According to WC, CuMnSb (F-43m) (remark: not the ground state) has a mean density of states in a window of roughly ±0.2 eV centred on EF of 0.477 states/eV per atom, an avg. Fermi velocity vF of 5.687 10⁵ m/s, a spin polarization near EF of -30.00 % and a largest local magnetic moment (spin contribution) of 3.840 Bohr magnetons. In experiments on it, the ordered moment is 3.4 μB (for Mn, 10 K, time-of-flight neutron powder diffraction refinement). According to GGA-PBEsol, TiW (P21/m) (+1.5% biaxial strain in the (001) plane) has a mean density of states in a window of roughly ±0.2 eV centred on EF of 1.161 states/eV per atom, an avg. Fermi velocity vF of 3.323 10⁵ m/s, a strain energy of 5.683 meV/atom and an average in-plane stress (σxx + σyy)/2 (tensile > 0) of 3.822 GPa.